monoclinic ordered W₀.₅Mo₀.₅Te₂ [Cm, no. 8] (at 2 GPa) was studied in LDA, where its mean atomic volume equals 24 Å3/atom.

Within AM05, tetragonal NbN [I4₁md, no. 109] is found to have a mean atomic volume of 11 Å3/atom. In experiments on NbN (Fm-3m), the volume is 10.50 Å³/atom (diffraction).

diamond-cubic Ge (at 1.5 GPa) was studied in GFN1-xTB (tight binding), where its mean atomic volume equals 24 Å3/atom. Measurements on Ge (Fd-3m) at ambient pressure find a volume of 22.63 Å³/atom (diffraction).

monoclinic ordered Sc₀.₅In₀.₅N [C2/m, no. 12] (under biaxial strain of +3% in the (001) plane) was studied in r2SCAN, where its mean atomic volume equals 13 Å3/atom.

wurtzite AlP was studied in PBE, where its mean atomic volume equals 21 Å3/atom.

orthorhombic TaTi₂C₃ [Immm, no. 71] was studied in PET-MAD-S 1.6 (machine-learned potential), where its mean atomic volume equals 11 Å3/atom.

tetragonal SrCaZrTiO₆ [P4/n, no. 85] was studied in PBE, where its mean atomic volume equals 13 Å3/atom.

Within GFN1-xTB (tight binding), Si3C5 [P-43m] (-0.75% biaxial strain in the (001) plane) is found to have a mean atomic volume of 10 Å3/atom.

Within LDA, tetragonal Zn₄GeSi₃As₈ [P4̄, no. 81] is found to have a mean atomic volume of 21 Å3/atom.

tetragonal ordered SnS₀.₈Se₀.₂ [I4/mmm, no. 139] was studied in rSCAN, where its mean atomic volume equals 25 Å3/atom.

Within LDA, orthorhombic Cd₃Se₂Te [Imm2, no. 44] is found to have a mean atomic volume of 29 Å3/atom.

Within PBE, monoclinic GeSi₂O₆ [C2, no. 5] (under biaxial strain of +0.5% in the (010) plane) is found to have a mean atomic volume of 14 Å3/atom.

Within PET-MAD-S 1.6 (machine-learned potential), orthorhombic MgHgH₃F [Amm2, no. 38] is found to have a mean atomic volume of 12 Å3/atom.

Within PET-OMat-S+D3(BJ) (machine-learned potential), orthorhombic ordered WS₁.₅Te₀.₅ [Imm2, no. 44] (ε_[100] = +1%, uniaxial) is found to have a mean atomic volume of 20 Å3/atom.

Within PW91, Pb2HfTiO6 [Pmm2] is found to have a mean atomic volume of 14 Å3/atom.

trigonal GaAl₂P₃ [P3m1, no. 156] was studied in PBE, where its mean atomic volume equals 21 Å3/atom.

Within LDA, Be3Mn [Pm-3m] is found to have a mean atomic volume of 8 Å3/atom.

Within WC, trigonal Zr₂VN₃ [P3̄m1, no. 164] (remark: doubtful) is found to have a mean atomic volume of 11 Å3/atom.

monoclinic AlB₂N₃ [Cm, no. 8] was studied in PBEsol, where its mean atomic volume equals 9 Å3/atom.

Ta5VC6 [P-3m1] (+1.5% uniaxial strain along [11-20]) was studied in PET-OMat-S (machine-learned potential), where its mean atomic volume equals 11 Å3/atom.

monoclinic Ge₆SiC₅ [Cm, no. 8] (at 4 GPa) was studied in PBEsol, where its mean atomic volume equals 13 Å3/atom.

rhombohedral double perovskite Ba₂BiTaO₆ (under biaxial strain of -3% in the (0001) plane) was studied in vdW-DF2, where its mean atomic volume equals 17 Å3/atom.

MnAl6 [Cmcm] was studied in PET-OMat-S (machine-learned potential), where its mean atomic volume equals 15 Å3/atom.

Within r2SCAN, monoclinic TiTaMo₄ [P2/m, no. 10] (under biaxial strain of +1.5% in the (001) plane) is found to have a mean atomic volume of 16 Å3/atom.

tetragonal MgGeSi₂N₄ [I4̄, no. 82] was studied in LDA, where its mean atomic volume equals 11 Å3/atom.

Within PBE, MgZnSe2 [R-3m] (at 0.5 GPa) is found to have a mean atomic volume of 20 Å3/atom.

Within PET-MAD-S 1.6 (machine-learned potential), tetragonal Sr₂HfZrO₆ [P4/mmm, no. 123] (at 8 GPa) is found to have a mean atomic volume of 13 Å3/atom.

rock-salt ZnO [Fm3̄m, no. 225] was studied in CHGNet 0.3.0 (machine-learned potential), where its mean atomic volume equals 10 Å3/atom. When ZnO (P63mc) is measured, the volume is 11.90 Å³/atom (293 K, diffraction).

Within SevenNet-l3i5 (machine-learned potential), orthorhombic Pb₂GeSiO₈ [Cmm2, no. 35] is found to have a mean atomic volume of 12 Å3/atom.

SnVH3 [Cmcm] was studied in PBE, where its mean atomic volume equals 10 Å3/atom.

ideal β-cristobalite GeO₂ was studied in r2SCAN, where its mean atomic volume equals 21 Å3/atom. In the lab, GeO2 (P42/mnm) shows a volume of 9.21 Å³/atom (diffraction).

Within AM05, Cd2SSe [P-4m2] is found to have a mean atomic volume of 26 Å3/atom.